Simulation summary

formula & space group & case & method & remark & result & measured \\
\hline
zinc blende SZn & - & -2% (001) biaxial strain & Stillinger-Weber (force field) & - & atomic volume 19.5 Å³ per atom & unstrained SZn (F-43m): volume = 19.09 Å³/atom (diffraction) \\
21R-CSi & R3m, no. 160 & -1.6% (0001) biaxial strain & GFN1-xTB (tight binding) & - & directional harmonic mean hole mass ⟨1/m_h*⟩⁻¹ 1.069 m0 & unstrained CSi (phase not stated): hole mass = 1 m_e (mean value) \\
As₃H₂NaO₉ & P-1, no. 2 & - & DFT (PBE) & doubtful: it includes the strain energy of another functional's geometry & ΔE_f -1.17 eV/atom & - \\
AlLi₂Pd & F-43m, no. 216 & - & DFT (PBE) & - & atomic volume 14.3 Å³ per atom & volume = 13.72 Å³/atom (diffraction) \\
MoReSSe₃ & P3m1, no. 156 & - & SCAN & - & N(E) within ~0.2 eV of E_F 0.544 states/eV per atom & - \\
CuBiTe2 & P3m1 & - & SevenNet-l3i5 (machine-learned potential) & - & ΔE_f -0.04 eV/atom & CuBiTe2 (phase not stated): formation enthalpy = -61.3 kJ/mol (298 K, EMF) \\
ordered In₀.₂Ga₀.₈As & I-4m2, no. 119 & -3% (110) biaxial strain & DFT (PBEsol) & - & strain along the (110) plane normal 2.801 % & - \\
VPt2Se6 & C2/m & - & HSE06 hybrid DFT & - & total magnetic moment per atom 0.19 μ_B/atom & - \\
NW & P6₃/mmc, no. 194 & - & AM05 & - & atomic volume 10.0 Å³ per atom & NW (P-6m2): volume = 10.23 Å³/atom (diffraction) \\
CdSeTe₂Zn₂ & Cm, no. 8 & -2.4% (010) biaxial strain & PBE0@PBE & - & computed smallest direct gap 2.312 eV & - \\
CuLaNb₂O₇ & I-4m2, no. 119 & - & SevenNet-l3i5 (machine-learned potential) & - & ΔE_f -2.45 eV/atom & - \\
ordered TiCl₁.₅Br₁.₅ & - & two-dimensional structure, +0.5% in-plane biaxial strain & HSE06 hybrid DFT & - & total magnetic moment per atom 0.25 μ_B/atom & - \\
Mn2Fe3Ni5 & P2/m & -3% biaxial strain in the (001) plane & MACE-MPA-0 (machine-learned potential) & - & total energy per atom referenced to zero strain 18.71 meV/atom; mean biaxial stress (tension positive) -8.956 GPa & - \\
As₂S₃ & - & two-dimensional structure & PET-OMAD-S (machine-learned potential) & - & average in-plane Young's modulus of the sheet 35.23 N/m & - \\
Sr3Hf2ZrO9 & P4/mmm & +3% biaxial strain in the (001) plane & r2SCAN meta-GGA & - & strain along the (001) plane normal -1.210 % & - \\
ordered W₀.₅Mo₀.₅O₃ & P2₁, no. 4 & - & PET-OMAD-S (machine-learned potential) & - & shear modulus (VRH average) 45.70 GPa; Young's modulus (Voigt–Reuss–Hill average) 110.8 GPa; Poisson's ratio (Voigt–Reuss–Hill average) 0.212; longitudinal sound speed in the polycrystalline material 4.687 km/s; transverse sound velocity v_t of the polycrystalline aggregate 2.833 km/s; Debye temperature (elastic) 389.7 K & - \\